ordered Ba₀.₅Sr₀.₅TiO₃ (#225), biaxial ε∥ = +4.5%, (001) plane
functional: PBE
computed band gap Eg: 1.56 eV
measured: Ba0.5Sr0.5TiO3 (alloy, Pm-3m): optical gap 3.2 eV (film, spin-coated at 8000 rpm on Si, annealed at 850 C, Tauc plot from reflectance)

Si (silicon) (#206)
functional: PBEsol0
computed band gap Eg: 0.18 eV
measured: band gap 0.03 eV (far-infrared transmission)

CdZnSn2O6 (R3)
functional: GW (G0W0@PBE)
computed band gap Eg: 2.59 eV

LuAlO3 (R3c), +1.6% biaxial strain in the (0001) plane
functional: HSE06@PBE
computed band gap Eg: 6.68 eV